compound	symmetry	case	lab value	method	result
cubic NaSrHfNbO6	F-43m	-	-	r²SCAN	calculated min. direct gap 3.03 eV
orthorhombic K2BC3N3	Fdd2	-	-	HSE	calculated min. direct gap 3.44 eV
rhombohedral H3BOF4	R3	-	-	GGA-PBE	calculated min. direct gap 7.30 eV
monoclinic Ba2MgCl6	P21/c	-	-	r2SCAN+rVV10	calculated min. direct gap 6.32 eV
monoclinic LiFeF5	C2/c	-	-	r2SCAN+U	calculated min. direct gap 1.73 eV
CuSbSCl2	Cmc21	-	-	HSE06+D3	calculated min. direct gap 1.65 eV; mass density 4.58 g cm⁻³; energy relative to competing phases 26 meV atom⁻¹
monoclinic Sn2(BF4)F3	C2/m	-	-	r2SCAN+rVV10	calculated min. direct gap 4.18 eV
orthorhombic CrO3	Ama2	nonmagnetic calculation	CrO3 (Ama2): optical gap = 2.0 eV	r²SCAN	calculated min. direct gap 2.45 eV
hexagonal RbBaAlF6	P63mc	-	-	HSE	calculated min. direct gap 9.90 eV
rhombohedral RbLaSe2	R-3m	-	-	HSE	calculated min. direct gap 3.38 eV
cubic LaOF	F-43m	-	-	HSE	calculated min. direct gap 6.72 eV
SrZnO2	I-42d	-	SrZnO2 (Pnma): band gap = 3.95 eV (nanostructure, optical absorption edge)	HSE	calculated min. direct gap 3.57 eV
Th3PaO8	Cmmm	-	-	r2SCANh	calculated min. direct gap 1.73 eV; mass density 10.13 g cm⁻³
monoclinic Mg2In2Se5	C2	-	-	HSE	calculated min. direct gap 2.34 eV
LiSi2BO6	C2	-	-	HSE	calculated min. direct gap 7.29 eV
CsCd4P3	P4/mmm	-	-	HSEsol	calculated min. direct gap 1.10 eV; mass density 5.53 g cm⁻³
LiAuI4	C2/c	-	-	HSE	calculated min. direct gap 1.33 eV
trigonal LuCuS2	P3m1	-	-	HSEsol	calculated min. direct gap 3.11 eV; mass density 6.55 g cm⁻³; energy relative to competing phases -18 meV atom⁻¹
tetragonal Cs2AgAsCl6	P4mm	-	-	r2SCAN+rVV10	calculated min. direct gap 0.57 eV
monoclinic CuUBr4	C2/m	-	-	r2SCAN+rVV10	calculated min. direct gap 1.61 eV
rhombohedral SrGeO3	R-3	-	SrGeO3 (cubic perovskite, Pm-3m): smallest direct gap = 3.5 eV; SrGeO3 (triclinic, P-1): density = 4.47 g/cm³ (direct density measurement)	HSE	calculated min. direct gap 5.73 eV; mass density 5.44 g cm⁻³; energy relative to competing phases 184 meV atom⁻¹
NaBiS2	Fdd2	-	NaBiS2 (alloy, Fm-3m): band gap = 1.4 eV (nanostructure, optical absorption)	HSE06+D3	calculated min. direct gap 1.62 eV; mass density 5.47 g cm⁻³; energy relative to competing phases 13 meV atom⁻¹
monoclinic BaPtH4	C2/c	-	-	HSE	calculated min. direct gap 3.88 eV
orthorhombic NaMnO2	Cmc21	-	-	r2SCAN+U+rVV10	calculated min. direct gap 2.08 eV
trigonal NaBiNi2O6	P312	-	-	HSE	calculated min. direct gap 2.50 eV
monoclinic Hf2SbS5I	C2/m	-	-	HSE	calculated min. direct gap 1.70 eV
cubic RhAsTe	P213	-	-	HSE	calculated min. direct gap 1.38 eV
tetragonal Sr2ZnO2Cl2	I4/mmm	-	-	HSE	calculated min. direct gap 5.09 eV; mass density 4.48 g cm⁻³; energy relative to competing phases 26 meV atom⁻¹
tetragonal Ac2PdTe4	P4/mmm	-	-	HSE	calculated min. direct gap 0.51 eV
tetragonal K2HgGeO4	I-4	-	-	r2SCANh	calculated min. direct gap 2.82 eV; mass density 5.19 g cm⁻³; energy relative to competing phases 27 meV atom⁻¹
ilmenite NaSbO3	-	-	band gap = 3.6 eV (ilmenite)	HSE	calculated min. direct gap 4.86 eV
orthorhombic LiBeP	Pnma	-	LiBeP (anti-PbFCl type, P4/nmm): density = 1.98 g/cm³	HSE	calculated min. direct gap 2.54 eV; mass density 2.12 g cm⁻³; energy relative to competing phases 18 meV atom⁻¹